Crystal & Symmetry & Case & Method & Remark & Atomic volume [Å3/atom] & measured \\
\hline
H16O4P2Sn6 & P-1 & +1.5% (100) biaxial strain & r2SCAN+D3(BJ) & - & 15 & - \\
La2NiVO6 & R-3 & - & r2SCAN+rVV10 & - & 12 & - \\
CNNaO & R3m & pressurized to 4 GPa & CHGNet 0.3.0 (machine-learned potential) & - & 13 & CNNaO (R3m) at ambient pressure: volume 13.93 Å³/atom (diffraction) \\
AlGa2N3 & C222 & - & DFT-PBEsol & - & 11 & - \\
Nb2Si2Ta & P4/mbm & -0.8% (110) biaxial strain & DFT (r2SCAN) & - & 16 & - \\
Cu2Se3Si & Cc & - & DFT-PBEsol & - & 20 & - \\
Ag8AuIn3 & R3m & - & PET-MAD-S 1.6 (machine-learned potential) & - & 20 & - \\
Au3InSb2 & Cmcm & - & N12 & - & 23 & - \\
Ta2RuCo & P4/mmm & at 12 GPa & DFT-PBEsol & - & 14 & - \\
Ge4PdSc5 & P4/mmm & - & hybrid DFT (HSE06) & - & 19 & - \\
Ag2BaSe2SnTe2 & Fmm2 & - & DFT-PBEsol & - & 30 & - \\
Mo3NiZr2 & R-3m & - & SevenNet-l3i5 (machine-learned potential) & - & 17 & - \\
As2Mg2O8Sr & R-3 & - & MACE-MPA-0 (machine-learned potential) & - & 13 & - \\
TiSeS4 & P2/m & -1.2% biaxial strain in the (100) plane & HSE06+D3 & - & 20 & - \\
CrIr3 & Pm-3m & uniaxial strain ∥ [111]: -0.75% & DFT-PBEsol & - & 13 & - \\
FeHfPtSi2 & I-4m2 & - & WC & - & 14 & - \\
Bi3S3Sb & P21/m & +1% (100) biaxial strain & DFT-PBEsol & - & 30 & - \\
Rb2Sb2Se3Te & P1 & - & DFT-PBEsol & - & 37 & - \\
AlSc3 & Pm-3m & - & DFT-PBEsol & - & 21 & - \\
Ba2FeO6Ru & P4/mmm & P4/mmm site ordering, fraction of unlike pairs = 67% & DFT-PBEsol & doubtful & 12 & - \\
S3Se5TaW3 & P3m1 & - & GFN1-xTB (tight binding) & - & 18 & - \\
Co2In3Mn & P4/mmm & - & DFT-PBEsol & - & 15 & - \\
Nb2Ir3 & I4/mmm & - & DFT-PBEsol & - & 16 & - \\
Al3As4In3P2 & P3m1 & +0.75% (0001) biaxial strain & DFT-PBEsol & - & 25 & - \\
AuCs4O2RbTe & P4/mmm & - & DFT (r2SCAN) & - & 38 & - \\
Ba2IrAl & R3m & - & SOGGA & - & 35 & - \\
Ag2Cs2MgMnS4 & C222 & - & DFT (r2SCAN) & - & 27 & - \\
NbAg4 & I4/m & - & r2SCAN-L & - & 18 & - \\
HgSe & P42/mnm & - & DFT-PBEsol & - & 31 & HgSe (F-43m): volume 28.07 Å³/atom (diffraction) \\
WCo5 & P-62m & - & MACE-MPA-0 (machine-learned potential) & - & 11 & - \\
AlGa3SSe3 & P3m1 & - & r2SCAN+rVV10 & - & 24 & - \\
C5H5ClIN & P21/m & - & rVV10 & - & 14 & volume 14.63 Å³/atom (295 K, diffraction) \\